crystal & space group & case & measured & method & result \\
\hline
L12 Pt$_{3}$Pb & Pm$\bar{3}$m, no. 221 & - & - & rVV10 & mean density of states in a window of roughly ±0.2 eV centred on E$_{F}$ 0.337 states/eV per atom; mean carrier speed at the Fermi energy 2.702 10⁵ m/s \\
Sc$_{2}$GaAl$_{3}$ intermetallic & Pmm2, no. 25 & - & - & r2SCAN+SOC & mean density of states in a window of roughly ±0.2 eV centred on E$_{F}$ 0.357 states/eV per atom \\
Ag$_{2}$Al intermetallic & Cmc2$_{1}$, no. 36 & - & Ag2Al (Mg type (hP2), P63/mmc): density 8.12 g/cm³ & DFT-r2SCAN & crystal density 7.933 g/cm3; average nearest-neighbour interatomic distance 2.728 Å; lattice constant a 2.930 Å; lattice constant b 9.222 Å; lattice parameter c 7.521 Å; avg. 1NN shell distance (Ag site) 2.860 Å \\
AlLaSn intermetallic & P4/nmm, no. 129 & - & - & DFT-HSE06 & mean density of states in a window of roughly ±0.2 eV centred on E$_{F}$ 0.538 states/eV per atom \\
MgPt$_{6}$Sn intermetallic & P4/mmm, no. 123 & - & - & DFT-PBEsol & bulk modulus B$_{0}$ 223 GPa \\
TiCuAl$_{2}$ intermetallic & P4/mmm, no. 123 & - & - & PET-OMat-S (machine-learned potential) & softest optical mode frequency at q = 0 (negative if unstable) 150.2 cm⁻¹ \\
Y$_{3}$AuZn$_{2}$ intermetallic & P$\bar{3}$m1, no. 164 & - & - & DFT-HSE06 & average volume per atom 23.1 A^3/atom \\
Mg2Hg4Se5Te & P3m1 & - & - & DFT-PBEsol & formation energy -0.50 eV atom⁻¹ \\
titanium platinum nickel germanide (Ti$_{2}$PtNiGe$_{2}$) & R3m, no. 160 & +2% axial strain in the [0001] direction & - & DFT-r2SCAN & mean transverse normal strain -0.521 % \\
hafnium titanium niobium selenide (HfTiNb$_{2}$Se$_{8}$) & C2/m, no. 12 & - & - & optPBE-vdW & average volume per atom 23.7 A^3/atom \\
Ca$_{4}$Sn$_{2}$SeS$_{7}$ & Pm, no. 6 & - & - & DFT-r2SCAN & softest optical mode frequency at q = 0 (negative if unstable) 59.20 cm⁻¹ \\
Cd$_{2}$ZnSeTeS & Cc, no. 9 & - & - & DFT-PBEsol & formation energy -0.55 eV atom⁻¹ \\
BaCaZnAs2 & Cmc21 & - & - & DFT-PBEsol & electron effective mass 0.28 mₑ \\
LiCuGa2Se4 & I-42m & +0.5% uniaxial strain along [100] & - & DFT-PBEsol & E$_{strain}$ 0.070 meV/atom; axial stress under uniaxial loading (tensile positive) 0.204 GPa \\
cesium tin bromide & R$\bar{3}$c, no. 167 & - & - & DFT-PBEsol & ω$_{max}$(Γ) of the simulation cell 152.7 cm⁻¹ \\
Fe$_{5}$Al$_{3}$ intermetallic & Im$\bar{3}$m, no. 229 & - & - & MACE-MPA-0 (machine-learned potential) & average volume per atom 11.8 A^3/atom \\
SrGeNb$_{2}$O$_{8}$ & C2/m, no. 12 & (001) biaxial strain, ε$_{∥}$ = -3%, ε$_{⊥}$ = 0 & - & SOGGA11-X & computed band-gap energy 7.81 eV \\
WSi$_{2}$C$_{3}$ & Imm2, no. 44 & - & - & WC & computed band-gap energy 0.00 eV \\
K$_{2}$Na$_{2}$SeTe & P4mm, no. 99 & - & - & SCAN & average volume per atom 31.4 A^3/atom \\
LiLuC$_{2}$O$_{6}$ & R$\bar{3}$, no. 148 & +2.4% axial strain in the [0001] direction & - & r2SCAN+D4 & E$_{strain}$ 1.588 meV/atom; axial stress under uniaxial loading (tensile positive) 2.030 GPa \\
hafnium zirconium tin sulfide (HfZrSnS$_{6}$) & R3, no. 146 & at 1 GPa & - & HSE06+D3(BJ) & average volume per atom 21.1 A^3/atom \\
wurtzite gallium phosphide & P6$_{3}$mc, no. 186 & - & GaP (F-43m): volume 20.24 Å³/atom (diffraction) & DFT-r2SCAN & average volume per atom 20.2 A^3/atom \\
SnSTe & I2$_{1}$2$_{1}$2$_{1}$, no. 24 & -3% axial strain in the [100] direction & - & SG4 & softest optical mode frequency at q = 0 (negative if unstable) -30.66 cm⁻¹ \\
B5N4As & I-4 & - & - & DFT-PBEsol & formation energy -0.62 eV atom⁻¹ \\